Computed values

Q: What does hybrid DFT (HSE06) give for MnAu2Al [Pmmm] (on the lattice of MnAu2Ga)?
A: The magnetic moment per atom is 0.00 Bohr magnetons per atom.
As measured, unstrained MnAu2Al (L21, Fm-3m) has a saturation moment per atom of 1.05 μB (spontaneous magnetisation at 4.2 or 5 K).

Q: What does hybrid DFT (HSE06) give for Ag₈In₂SnPbSb₄ [Cmmm, No. 65] (remark: doubtful)?
A: The electronic density of states near the Fermi level (within about 0.4 eV) is 0.299 states/eV per atom.

Q: What does rVV10 give for C₁₂H₁₄N₄O₂ [P2₁/c, No. 14] (pressure: 4.5 GPa)?
A: The mean atomic volume is 7.4 Å³ per atom.
As measured, C12H14N4O2 (P21/c) at ambient pressure has a volume of 9.33 Å³/atom (288 K, diffraction).

Task: estimate the DFT (r2SCAN) result for Na₄Si₃Ge [Pmm2, No. 25].
Answer: mean atomic volume 23.8 Å³ per atom

Q: What does rev-vdW-DF2 give for HfZr₂S₃Se₃ [Cm, No. 8] (biaxial ε_∥ = -0.8%, (001) plane)?
A: The mean atomic volume is 23.4 Å³ per atom.

Q: What does PET-OMat-S (machine-learned potential) give for VFe₂Sn₃ intermetallic [Cmmm, No. 65]?
A: The Hill shear modulus is 56.77 GPa, the E_VRH is 136.4 GPa, the Poisson's ratio (Voigt–Reuss–Hill average) is 0.202, the isotropic aggregate V_P is 4.456 km/s, the polycrystalline shear wave velocity is 2.724 km/s and the Debye temperature derived from elastic moduli is 337.0 K.

Task: estimate the PET-MAD-S 1.6+D3(BJ) (machine-learned potential) result for CsK₂InBr₄ (cesium potassium indium bromide) [I4/mmm, No. 139].
Answer: mean atomic volume 38.9 Å³ per atom

Task: estimate the PET-OMAD-S (machine-learned potential) result for Ge₇Si [P4̄m2, No. 115] (uniaxial [100] strain of +1%).
Answer: energy relative to the unstrained structure 0.746 meV/atom and tension-positive uniaxial stress 1.060 GPa